DFT results

Cd4Mg2Se5Te (#156), zinc substitutional on magnesium (next to 3 Se and 1 Te), 1 of 8 replaced by AM05 → theoretical largest spacing between adjacent energy levels near the Fermi level 0.294 eV, theoretical HOMO-LUMO gap 0.294 eV
Ge4SSe3 (#7) by DD-RSH-CAM → theoretical largest spacing between adjacent energy levels near the Fermi level 1.403 eV, theoretical HOMO-LUMO gap 1.403 eV [measured: GeS0.25Se0.75 (alloy, Pnma): band gap 1.27 eV (nanostructure, diffuse reflectance)]
zinc-blende SZn, scandium substitutional on zinc, 1 of 27 replaced by CAM-B3LYP (remark: doubtful: the k-mesh, or the interpolation on it, may be too coarse) → theoretical largest spacing between adjacent energy levels near the Fermi level 4.171 eV, total spin moment m_s of the cell 1 μB, largest atomic spin magnetic moment 0.015 μB [measured: undoped SZn (cubic, F-43m): band gap 3.68 eV (298 K)]
stannite Cu2HgSiTe4 (#121), tantalum substitutional on mercury, 1 of 5 replaced by HSE06 (remark: doubtful) → theoretical largest spacing between adjacent energy levels near the Fermi level 0.272 eV, theoretical HOMO-LUMO gap 0.272 eV
wurtz-stannite Cu2MgS4Si, bromine substitutional on sulfur (site 2 of 3), 1 of 16 replaced by HSE06 → theoretical largest spacing between adjacent energy levels near the Fermi level 1.381 eV, theoretical HOMO-LUMO gap 1.381 eV, total spin moment m_s of the cell 1 μB, largest atomic spin magnetic moment 0.275 μB [measured: undoped Cu2MgS4Si (orthorhombic, Pmn21): band gap 3.2 eV]
S5SeZn6 (#21) by PBEsol+D3 → theoretical largest spacing between adjacent energy levels near the Fermi level 1.957 eV, theoretical HOMO-LUMO gap 1.957 eV
N6Zn (#1), indium substitutional on zinc, 1 of 4 replaced by HSE06 → theoretical largest spacing between adjacent energy levels near the Fermi level 2.000 eV, theoretical HOMO-LUMO gap 1.305 eV, total spin moment m_s of the cell 1 μB, largest atomic spin magnetic moment 0.211 μB
LiNbO2 (P63/mmc), As substituting for O, 1 in 16 by r2SCAN+rVV10 → theoretical largest spacing between adjacent energy levels near the Fermi level 1.339 eV, theoretical HOMO-LUMO gap 0.000 eV
PbSeTeZn, thallium substitutional on lead in a sheet, 1 of 9 replaced by HSE06 → theoretical largest spacing between adjacent energy levels near the Fermi level 1.235 eV, largest atomic spin magnetic moment 0.130 μB
stannite Cu2HgS4Sn, magnesium substitutional on mercury, 1 of 4 replaced by HISS → theoretical largest spacing between adjacent energy levels near the Fermi level 1.565 eV, theoretical HOMO-LUMO gap 1.565 eV [measured: undoped Cu2HgS4Sn (I-42m): band gap 0.9 eV (powder, diffuse reflectance)]
Cl3CrRb (#2), neutral chromium-site vacancy (4-fold site), simulation box of 30 atoms by HSE06 (remark: not the ground state; doubtful) → theoretical largest spacing between adjacent energy levels near the Fermi level 2.238 eV
S6Se4Sn3Ti2 (#156) by PBEsol0 → theoretical largest spacing between adjacent energy levels near the Fermi level 1.410 eV, theoretical HOMO-LUMO gap 1.410 eV
LN-type O3TiZn by r2SCAN+rVV10 → theoretical largest spacing between adjacent energy levels near the Fermi level 3.265 eV, theoretical HOMO-LUMO gap 3.265 eV [measured: O3TiZn (R-3): band gap 3.1 eV]
FeSi2 (#64), osmium substitutional on iron (site 2 of 2), 1 of 8 replaced by HSE06 → theoretical largest spacing between adjacent energy levels near the Fermi level 1.449 eV, theoretical HOMO-LUMO gap 1.449 eV [measured: undoped FeSi2 (beta (orthorhombic), Cmce): band gap 0.81 eV (single crystal, 4 K, optical transmission)]
AsCs2SbSr2 (#99) by TASK → theoretical largest spacing between adjacent energy levels near the Fermi level 3.027 eV, theoretical HOMO-LUMO gap 3.027 eV
GeMg2O6Si (#14), neutral silicon-site vacancy, simulation box of 40 atoms by r2SCAN+D3(BJ) → theoretical largest spacing between adjacent energy levels near the Fermi level 4.313 eV, theoretical HOMO-LUMO gap 0.052 eV